First-principles data

compound  symmetry  functional  volume per atom [Å^3/atom]  measured
CsAgO  I4/mmm  MACE-MPA-0 (machine-learned potential)  28.2  volume = 26.96 Å³/atom (diffraction)